Calculated properties

Task: estimate the r2SCAN result for cubic NiRuAl$_2$ in Fm$\bar{3}$m, #225.
Answer: volume 12.6 Å³/atom

Task: estimate the EAM (force field) result for tetragonal TiCuAl$_4$ in I4/mmm, #139.
Answer: volume 20.0 Å³/atom

Task: estimate the PBEsol result for Ta2WIr in P4/mmm.
Answer: volume 16.2 Å³/atom

Q: What does PBEsol give for rock-salt LaSb in Fm-3m?
A: The volume is 33.5 Å³/atom.
In experiments on it, the volume is 34.35 Å³/atom (diffraction).

Q: What does PBE give for trigonal SrGaSnH in P3m1, #156 (biaxial ε$_∥$ = +1.6%, (0001) plane)?
A: The volume is 23.1 Å³/atom.
Experimentally, unstrained SrGaSnH (P3m1) has a volume of 22.59 Å³/atom (diffraction).

Q: What does PBE give for trigonal SrSn$_2$Sb$_2$ in P$\bar{3}$m1, #164?
A: The volume is 34.5 Å³/atom.

Q: What does optB86b-vdW give for tetragonal Ge$_2$Si in I4$_1$/amd, #141 (biaxial ε$_∥$ = +3%, (001) plane)?
A: The volume is 23.4 Å³/atom.

Task: estimate the WC result for zinc-blende BN (under 4 GPa pressure).
Answer: volume 5.9 Å³/atom
When BN (F-43m) at ambient pressure is measured, the volume is 5.91 Å³/atom (diffraction).

Task: estimate the MACE-MPA-0 (machine-learned potential) result for RuRhAl2 in P4/mmm.
Answer: volume 13.5 Å³/atom

Q: What does PBEsol give for tetragonal Ta$_2$RuPt in I4/mmm, #139?
A: The volume is 15.7 Å³/atom.

Task: estimate the LDA result for rhombohedral MgSiS$_3$ in R$\bar{3}$, #148.
Answer: volume 17.2 Å³/atom

Task: estimate the GFN1-xTB (tight binding) result for GaAs (uniaxial strain ε = +1.5% along [001]).
Answer: volume 24.2 Å³/atom
In experiments on unstrained GaAs (F-43m), the volume is 22.59 Å³/atom (diffraction).

Q: What does r2SCAN give for tetragonal OsO$_2$ in P4$_2$/mnm, #136 (biaxial ε$_∥$ = -3%, (110) plane)?
A: The volume is 10.1 Å³/atom.
Measurements on unstrained OsO2 (P42/mnm) find a volume of 10.75 Å³/atom (diffraction).

Q: What does PBE give for tetragonal IrCu in P4/mmm, #123?
A: The volume is 13.4 Å³/atom.

Task: estimate the r2SCAN result for calcite-type ScBO$_3$ (under 3 GPa pressure).
Answer: volume 9.9 Å³/atom
In experiments on ScBO3 (R-3c) at ambient pressure, the volume is 9.93 Å³/atom (diffraction).

Task: estimate the PBE result for Mo.
Answer: volume 15.8 Å³/atom
When it is measured, the volume is 15.58 Å³/atom (diffraction).

Q: What does rev-vdW-DF2 give for trigonal ordered Sc$_{0.5}$Ga$_{0.5}$N in P3m1, #156?
A: The volume is 13.1 Å³/atom.

Task: estimate the PET-OMat-S (machine-learned potential) result for AlN (under 2 GPa pressure).
Answer: volume 10.5 Å³/atom
Experiment gives AlN (P63mc) at ambient pressure a volume of 10.43 Å³/atom (diffraction).

Task: estimate the PBEsol result for cubic NbC (biaxial ε$_∥$ = +1.6%, (111) plane).
Answer: volume 11.2 Å³/atom
As measured, unstrained NbC (Fm-3m) has a volume of 11.16 Å³/atom (diffraction).

Q: What does PBEsol give for hexagonal Zr$_2$RuSi in P6$_3$/mmc, #194?
A: The volume is 18.3 Å³/atom.

Task: estimate the r2SCAN result for CrB-type CaSi in Cmcm (at 6 GPa).
Answer: volume 21.7 Å³/atom
As measured, CaSi (Cmcm) at ambient pressure has a volume of 24.22 Å³/atom (diffraction).

Q: What does LDA give for V2AlC MAX phase in P63/mmc (at 9 GPa)?
A: The volume is 11.0 Å³/atom.

Task: estimate the PBEsol result for hexagonal TaMoN$_2$ in P$\bar{6}$m2, #187.
Answer: volume 10.3 Å³/atom

Q: What does PET-OMat-S (machine-learned potential) give for tetragonal TiSi$_3$C$_4$ in P$\bar{4}$m2, #115 (biaxial ε$_∥$ = -1%, (001) plane)?
A: The volume is 11.1 Å³/atom.

Task: estimate the r2SCAN result for tetragonal LaRu$_2$Si$_2$ in I4/mmm, #139.
Answer: volume 17.9 Å³/atom

Q: What does PET-OMat-S (machine-learned potential) give for half-Heusler TiNiGe in F$\bar{4}$3m, #216 (under 3 GPa pressure)?
A: The volume is 14.8 Å³/atom.

Q: What does r2SCAN give for NbWGe4 in P4/mmm?
A: The volume is 15.6 Å³/atom.

Task: estimate the LDA result for alpha-LiMgP.
Answer: volume 17.2 Å³/atom

Q: What does PBEsol give for AuGa2 in Fm-3m (-1.2% uniaxial strain along [001])?
A: The volume is 18.8 Å³/atom.
When unstrained AuGa2 (Fm-3m) is measured, the volume is 18.57 Å³/atom (diffraction).

Q: What does PET-OMAD-S (machine-learned potential) give for L10 TiAl (under 4 GPa pressure)?
A: The volume is 15.2 Å³/atom.

Q: What does LDA give for tetragonal InAl$_2$PAs$_2$ in I$\bar{4}$m2, #119 (biaxial ε$_∥$ = -0.75%, (001) plane)?
A: The volume is 22.9 Å³/atom.

Q: What does PBEsol give for OsAl2 in I4/mmm (+0.5% biaxial strain in the (110) plane)?
A: The volume is 13.9 Å³/atom.